Calculated properties

Mg2In2Te5 (space group P-3m1) was studied in HSE06, where its calculated lowest direct bandgap equals 1.15 eV and its calculated SOC-corrected band gap equals 0.88 eV.

Y6MoO12 (space group R-3) was studied in HSE06, where its calculated lowest direct bandgap equals 3.69 eV.

Within r²SCANh, Ca2NiPtP2 (space group Pmc21) is found to have a calculated lowest direct bandgap of 0.35 eV, a ρ_calc of 5.89 g/cm3 and a decomposition energy (negative if stable) of -7 meV atom⁻¹.

Within HSE06, Ag8Hg3Ge4MoO16 (space group C2) is found to have a calculated lowest direct bandgap of 1.01 eV.

Within HSE06, SrAl2Te4 (space group P4/nbm) is found to have a calculated lowest direct bandgap of 2.16 eV and a calculated SOC-corrected band gap of 1.93 eV.

MgIn2GeN4 (space group Pc) was studied in HSE06, where its calculated lowest direct bandgap equals 2.12 eV.

Ba2Cu3VS6 (space group C2/c) was studied in HSE06, where its calculated lowest direct bandgap equals 1.65 eV.

FeSi-type RuSi (space group P213) was studied in HSE06, where its calculated lowest direct bandgap equals 0.83 eV, its calculated SOC-corrected band gap equals 0.65 eV, its ρ_calc equals 8.35 g/cm3 and its decomposition energy (negative if stable) equals -105 meV atom⁻¹. Experiment gives it a band gap of 0.26 eV (electrical transport), a band gap of 0.31 eV (activated resistivity) and a density of 8.25 g/cm³ (FeSi type).